compound	symmetry	method	volume [Å³ per atom]	expt.
Heusler ZrNi2Ga	#225	PET-MAD-S 1.6 (machine-learned potential)	13.9	volume = 14.21 Å³/atom (diffraction)
Al4P2BiAs	#82	MS-PBEl	23.9	-
Ba2MoW5Se6	#6	r²SCAN	22.9	-
Li4Ta7Nb5O32	#1	r²SCAN	11.4	-
Ca4PbTe5	I4/mmm	PET-MAD-S 1.6 (machine-learned potential)	33.1	-
Mo4WAl	C2/m	r²SCAN	15.5	-
Zr4Mn	#87	r²SCAN	20.5	-
VW2Ge3Si3	#107	PBEsol	13.9	-
Rb4AuBr2Cl	#10	PET-OMAD-S (machine-learned potential)	39.0	-
Sr4Ru2CoNiSi4	#121	HSE06	23.9	-
PtBrCl2	#15	PET-OMat-S+D3(BJ) (machine-learned potential)	24.2	-
ScSbSe	P4/nmm	PBEsol	22.3	-
Hf4Te5S3	#8	r²SCAN+D3(BJ)	28.2	-
HgTcF6	#12	r²SCAN+D3(BJ)	14.4	-
Mg2HgZnSe4	#121	WC	25.8	-
Ta2Pt	#139	PET-OMAD-S (machine-learned potential)	16.5	-